Simulation summary

* Co1 Fe1 Ni2 (No. 65): PET-OMat-S (machine-learned potential) volume 11.0 Å³ per atom
* Hf1 Se8 Sn3, nanosheet: DFT-PBEsol lattice constant a 3.768 Å, lattice constant b 13.19 Å, mean distance to the nearest neighbour 2.689 Å, height between the outermost atoms 3.216 Å, shortest distance from Sn to its first shell of neighbours 2.696 Å, longest distance from Sn to its first shell of neighbours 2.757 Å
* Al1 In3 O6 (No. 148): r2SCAN0 calculated band gap 4.46 eV
* Fe1 Ru1 (No. 166): MS2 (remark: not the ground state) net magnetic moment 1.03 μB per atom
* In2ScGaO6 (P-6m2): DFT-PBEsol elastic constant C33 264.4 GPa, elastic constant C44 75.62 GPa, Poisson's ratio (Hill average) 0.329, longitudinal speed of sound in a polycrystal 6.626 km/s, transverse speed of sound in a polycrystal 3.343 km/s, elastic Debye temperature 485.4 K
* Cd1 Ge3 Rh1 (No. 107): LAK (remark: doubtful: it includes the strain energy of another functional's geometry) formation energy 0.03 eV per atom
* Al1 Ga1 (No. 123), P = 6 GPa: rVV10 (remark: without LO-TO splitting) highest zone-center phonon frequency 266 cm⁻¹
* CoSe (P63/mmc): DFT-PBEsol lowest optical phonon at the zone centre (negative if imaginary) 95.83 cm⁻¹
* In6 S1 Se2 Te6, nanosheet: DFT-PBEsol (remark: doubtful) work function 5.20 eV
* delta1-molybdenum mononitride, +0.8% (0001) biaxial strain: DFT-r2SCAN calculated band gap 0.00 eV [observed: unstrained MoN (phase not stated): band gap 0 eV (a metal, no gap)]
* hexagonal-diamond germanium, +0.8% uniaxial deformation along [11-20]: PET-OMat-S (machine-learned potential) (remark: without LO-TO splitting) highest zone-center phonon frequency 275 cm⁻¹ [observed: unstrained Ge (4-layer polytype, P63/mmc): highest zone-centre phonon 299 cm⁻¹ (powder, Raman)]
* AgCoO2 (R-3m), +1.5% shear strain between [0001] and [11-20]: PET-OMat-S+D3(BJ) (machine-learned potential) lowest optical phonon at the zone centre (negative if imaginary) 89.83 cm⁻¹
* TiGe (F-43m), on the lattice of SnGe: AM05 (remark: without LO-TO splitting) highest zone-center phonon frequency 192 cm⁻¹
* SrAlS2F (P4/mmm): DFT-PBEsol volume 17.5 Å³ per atom
* HfZrO4 (P-4m2), +2% uniaxial strain along [001]: GW (G₀W₀@LDA) calculated band gap 6.11 eV
* C2 Hf1 Nb1 (No. 123): DFT-PBE formation energy -0.80 eV per atom